Computed values

## LiAu2Sb2 [I4/mmm]
GGA-PBE results
volume: 25.7 Å³ per atom

## Ba2YInSe5 [Cmc21], +1% biaxial strain in the (001) plane
PET-MAD-S 1.6 (machine-learned potential) results
volume: 30.7 Å³ per atom
expt.: unstrained Ba2YInSe5 (Cmc21): volume = 29.37 Å³/atom (153 K, diffraction)

## Sc4Y3N7 [Cm, no. 8]
r²SCAN results
volume: 12.9 Å³ per atom

## AlZr3 [Pm-3m, no. 221]
GGA-PBE results
volume: 21.0 Å³ per atom
expt.: volume = 21.18 Å³/atom (diffraction)